With DFT (PBEsol), we obtain for Ti5ScN6 (space group #12) a density of states N(E) averaged over approximately EF ± 0.4 eV of 0.376 states/eV per atom.
Calculations on a 2D sheet of ZrHf4Se10 (ε_biax = +0.75% in plane) with HSE06 hybrid DFT yield an E_vac − E_CBM of 4.8 eV.
With rev-vdW-DF2, we obtain for Zr2I4BrCl (space group #6) (under 3 GPa) an atomic volume of 31 Å^3/atom.
Calculations on Sn3Se2Te4 (space group #187) with rVV10 yield a density of states N(E) averaged over approximately EF ± 0.2 eV of 0.515 states/eV per atom.
Calculations on AuYO2 (space group #194) (uniaxial ε_[11-20] = +3%, ε⊥ = 0) with DFT (PBEsol) yield an εs of 13.
Calculations on CoTeBr (space group #156) (with the lattice vectors of RhTeBr) with DFT-LDA yield a stiffness matrix element C33 of 9.27 GPa, a stiffness matrix element C44 of 7.30 GPa and a ν (Hill average) of 0.193.
Calculations on Ga2ScBN4 (space group #160) (with the lattice vectors of ScAl2BN4) with CAM-B3LYP yield a calculated smallest direct gap of 7.297 eV.
With BLYP, we obtain for Al5Ir2Ta (space group #139) a density of states N(E) averaged over approximately EF ± 0.2 eV of 0.148 states/eV per atom.
With G0W0+BSE, we obtain for AlCsS2 (space group #15) (under uniaxial strain of -2.25% in the [010] direction) a refractive index at 589 nm including excitonic effects of 1.917.
Calculations on Ga2AlN3 (space group #36) (under uniaxial strain of -4.5% in the [001] direction) with DFT (PBEsol) yield an atomic volume of 11 Å^3/atom.
With HSE06 hybrid DFT, we obtain for Mg4ZnSSe4 (space group P1) (-3% uniaxial strain along [001]) an electron band mass of 0.20 m₀.
With r²SCAN+D3(BJ), we obtain for BiSF (space group #186) a calculated smallest direct gap of 2.226 eV.
With SevenNet-l3i5 (machine-learned potential), we obtain for Y2AsSb (space group R-3m) a stiffness matrix element C44 of 50.79 GPa, a ν (Hill average) of 0.291, a polycrystalline longitudinal sound velocity of 4.436 km/s, an aggregate shear-wave velocity VS of 2.409 km/s and a θD^el of 265.2 K.
Calculations on a 2D sheet of Ga4TeSeS2 (+1.5% uniaxial strain along the shortest lattice vector) with HSE06+D3(BJ) yield a calculated smallest direct gap of 2.451 eV.
Calculations on RuCo4Pd3 (space group #8) with HSEsol yield a density of states N(E) averaged over approximately EF ± 0.2 eV of 0.330 states/eV per atom, a spin polarization around the Fermi energy of -34.37 % and a largest atomic spin magnetic moment of 2.328 μ_B.
In experiments on V2C (Pbcn), the volume is 10.99 Å³/atom (diffraction). Calculations on V2C (space group #164) with HSEsol yield an atomic volume of 10 Å^3/atom.
Calculations on Ti2ZrTaO8 (space group #89) with SCAN yield a density of states N(E) averaged over approximately EF ± 0.4 eV of 0.259 states/eV per atom, a spin polarization around the Fermi energy of 86.62 % and a largest atomic spin magnetic moment of 0.443 μ_B.
With HLE16, we obtain for C16H11N3 (space group #2) (under 3 GPa) (remark: doubtful) an electron band mass of 9.26 m₀.
With PBEsol+DMFT, we obtain for Ga6Mn (space group #63) a maximum PM-phase persistent d-shell moment of 0.351 μ_B, a largest instantaneous d-shell magnetic moment of 2.017 μ_B and a quasiparticle mass enhancement of 1.273.
Calculations on Zn2AuSr2Sb3 (space group #194) (under 0.5 GPa) with DFT (PBEsol) yield a Hill-averaged shear modulus GH of 18.86 GPa, a Hill Young's modulus EH of 50.59 GPa, a stiffness matrix element C11 of 106.4 GPa, a stiffness matrix element C12 of 50.63 GPa, a stiffness matrix element C13 of 29.56 GPa and a stiffness matrix element C33 of 66.74 GPa.
With DFT (PBEsol), we obtain for HgCd3S2Te2 (space group #6) an atomic volume of 29 Å^3/atom.
Calculations on Ti2Nb6C4AsP3 (space group Cm) with HSE06 hybrid DFT yield a density of states N(E) averaged over approximately EF ± 0.4 eV of 0.241 states/eV per atom.
With EAM (force field), we obtain for NiPt2Pd3Fe2 (space group #38) (under uniaxial strain of -3% in the [010] direction) an atomic volume of 13 Å^3/atom.
Calculations on PoPBr (space group #156) with LDA (VWN) yield a calculated smallest direct gap of 0.377 eV.
With DFT (PBEsol), we obtain for ε-Bi2O3 (space group #56) (under biaxial strain of -3.6% in the (001) plane, other dimensions fixed) an electron band mass of 0.52 m₀.
With vdW-DF-cx, we obtain for Lu2YLaO6 (space group #123) a calculated smallest direct gap of 1.146 eV.
With WC, we obtain for GeSi7 (space group #115) an atomic volume of 20 Å^3/atom.
With DFT (PBEsol), we obtain for PbGe2Si5 (space group Pmm2) an atomic volume of 23 Å^3/atom.
Calculations on Pt4CaSrSb4 (space group #99) (under biaxial strain of +4.5% in the (001) plane, other dimensions fixed) with DFT (PBEsol) (remark: doubtful) yield a density of states N(E) averaged over approximately EF ± 0.2 eV of 0.528 states/eV per atom and an energy relative to the unstrained structure of 51.32 meV/atom.
Calculations on Ta2MnFeIr2Al2 (space group P-4m2) with HSE06 hybrid DFT yield an E_form of -0.5 eV/atom.
With HISS, we obtain for C34H44 (space group #2) (under 1.5 GPa) a calculated band gap Eg of 2.2 eV.
Calculations on Ni5MoSi6 (space group #99) with PET-OMat-S (machine-learned potential) yield a bulk modulus of 178 GPa.